{"compound": "CdO3Ti", "space_group": "I4/mcm", "method": "DFT-r2SCAN", "volume [Å³/atom]": 11, "experimental value": "CdO3Ti (Pna21): volume 11.03 Å³/atom (diffraction)"}
{"compound": "Cr3Ti3V2", "space_group": "Immm", "method": "DFT-PBEsol", "volume [Å³/atom]": 13}